{"compound": "HfNaSe2", "space_group": "P-3m1, No. 164", "method": "the RPA on formation and cohesion (on r2SCAN's orbitals)", "RPA cohesive energy [eV per atom]": 4.43, "E_f (RPA) [eV per atom]": -1.41}
{"compound": "CoSrF6", "space_group": "R-3m, No. 166", "method": "the RPA on formation and cohesion (on r2SCAN's orbitals)", "RPA cohesive energy [eV per atom]": 3.88}
{"compound": "GaBeTa", "space_group": "C2/m, No. 12", "method": "the RPA on formation and cohesion (on r2SCAN's orbitals)", "RPA cohesive energy [eV per atom]": 5.01, "E_f (RPA) [eV per atom]": -0.34}
{"compound": "As2Te2S", "space_group": "R-3m, No. 166", "method": "the RPA on formation and cohesion (on r2SCAN's orbitals)", "RPA cohesive energy [eV per atom]": 2.59, "E_f (RPA) [eV per atom]": -0.03}
{"compound": "alpha-Al2O3", "space_group": "R-3c", "method": "the RPA on formation and cohesion (on r2SCAN's orbitals)", "RPA cohesive energy [eV per atom]": 6.17, "E_f (RPA) [eV per atom]": -3.41, "experimental value": "cohesive energy = 6.38 eV per atom (rhombohedral, atomization enthalpy at 298 K, thermochemical cycle), formation enthalpy = -1675.7 kJ/mol (rhombohedral, 298 K)"}
{"compound": "Hf4Ca3SrO12", "space_group": "Pm, No. 6", "method": "the RPA on formation and cohesion (on r2SCAN's orbitals)", "RPA cohesive energy [eV per atom]": 6.70, "E_f (RPA) [eV per atom]": -3.65}
{"compound": "ReNaO4", "space_group": "I41/a, No. 88", "method": "the RPA on formation and cohesion (on r2SCAN's orbitals)", "RPA cohesive energy [eV per atom]": 5.00, "E_f (RPA) [eV per atom]": -1.88, "experimental value": "formation enthalpy = -1057 kJ/mol (evaluated thermochemical data)"}
{"compound": "ScLiO2", "space_group": "R-3m, No. 166", "method": "the RPA on formation and cohesion (on r2SCAN's orbitals)", "RPA cohesive energy [eV per atom]": 5.80, "E_f (RPA) [eV per atom]": -3.233}
{"compound": "dolomite-type BaTi(BO3)2", "space_group": "R-3", "method": "the RPA on formation and cohesion (on r2SCAN's orbitals)", "RPA cohesive energy [eV per atom]": 6.25}
{"compound": "TaTi2Si2", "space_group": "P4/mbm, No. 127", "method": "the RPA on formation and cohesion (on r2SCAN's orbitals)", "RPA cohesive energy [eV per atom]": 5.95}
{"compound": "NiAs-type RhBi", "space_group": "P63/mmc", "method": "the RPA on formation and cohesion (on r2SCAN's orbitals)", "RPA cohesive energy [eV per atom]": 4.30, "E_f (RPA) [eV per atom]": -0.217}
{"compound": "CaSO4", "space_group": "Pnma", "method": "the RPA on formation and cohesion (on r2SCAN's orbitals)", "RPA cohesive energy [eV per atom]": 4.69, "E_f (RPA) [eV per atom]": -2.33, "experimental value": "CaSO4 (Cmcm): cohesive energy = 2887.8 kJ/mol (298 K, standard enthalpy of atomisation), formation enthalpy = -1432.7 kJ/mol, or -2.4748 eV/atom (298 K)"}
{"compound": "Mg2NCl", "space_group": "R-3m, No. 166", "method": "the RPA on formation and cohesion (on r2SCAN's orbitals)", "RPA cohesive energy [eV per atom]": 3.57, "E_f (RPA) [eV per atom]": -1.40}
{"compound": "alpha-GaAgO2", "space_group": "R-3m, No. 166", "method": "the RPA on formation and cohesion (on r2SCAN's orbitals)", "RPA cohesive energy [eV per atom]": 4.03, "E_f (RPA) [eV per atom]": -1.43}
{"compound": "ZnTi3", "space_group": "Pm-3m, No. 221", "method": "the RPA on formation and cohesion (on r2SCAN's orbitals)", "RPA cohesive energy [eV per atom]": 3.77}
{"compound": "InY3N", "space_group": "Pm-3m, No. 221", "method": "the RPA on formation and cohesion (on r2SCAN's orbitals)", "RPA cohesive energy [eV per atom]": 5.17}
{"compound": "Zr8N5", "space_group": "P-4m2", "method": "the RPA on formation and cohesion (on r2SCAN's orbitals)", "RPA cohesive energy [eV per atom]": 6.93}
{"compound": "L10 PtFe", "space_group": "P4/mmm, No. 123", "method": "the RPA on formation and cohesion (on r2SCAN's orbitals)", "RPA cohesive energy [eV per atom]": 5.26, "E_f (RPA) [eV per atom]": -0.358, "experimental value": "formation enthalpy = -45.9 kJ/mol (give or take 0.02)"}
{"compound": "tiemannite (HgSe)", "method": "the RPA on formation and cohesion (on r2SCAN's orbitals)", "RPA cohesive energy [eV per atom]": 1.61, "E_f (RPA) [eV per atom]": -0.23, "experimental value": "cohesive energy = 1.82 eV per atom (298 K), formation enthalpy = -57.011 kJ/mol (α, 298 K)"}
{"compound": "Ba5Sb3H", "space_group": "I4/mcm, No. 140", "method": "the RPA on formation and cohesion (on r2SCAN's orbitals)", "RPA cohesive energy [eV per atom]": 3.32, "E_f (RPA) [eV per atom]": -1.16}
{"compound": "Mn2Ir3Al", "space_group": "Cmmm", "method": "the RPA on formation and cohesion (on r2SCAN's orbitals)", "RPA cohesive energy [eV per atom]": 5.56}
{"compound": "BaGe2O5", "space_group": "Cmce, No. 64", "method": "the RPA on formation and cohesion (on r2SCAN's orbitals)", "RPA cohesive energy [eV per atom]": 5.03, "E_f (RPA) [eV per atom]": -2.31}
{"compound": "BaSI", "space_group": "C2/m, No. 12", "method": "the RPA on formation and cohesion (on r2SCAN's orbitals)", "RPA cohesive energy [eV per atom]": 3.78, "E_f (RPA) [eV per atom]": -1.88}
{"compound": "CoBaF6", "space_group": "R-3m, No. 166", "method": "the RPA on formation and cohesion (on r2SCAN's orbitals)", "RPA cohesive energy [eV per atom]": 3.96}
{"compound": "AuBe5-type Cu5Zr", "method": "the RPA on formation and cohesion (on r2SCAN's orbitals)", "RPA cohesive energy [eV per atom]": 3.83}
{"compound": "Sc3SnB", "space_group": "Pm-3m", "method": "the RPA on formation and cohesion (on r2SCAN's orbitals)", "RPA cohesive energy [eV per atom]": 4.80}
{"compound": "SnRh", "space_group": "Pnma, No. 62", "method": "the RPA on formation and cohesion (on r2SCAN's orbitals)", "RPA cohesive energy [eV per atom]": 5.01}
{"compound": "1T-ZrS2", "method": "the RPA on formation and cohesion (on r2SCAN's orbitals)", "RPA cohesive energy [eV per atom]": 5.53, "experimental value": "cohesive energy = 5.98 eV per atom (heats of formation)"}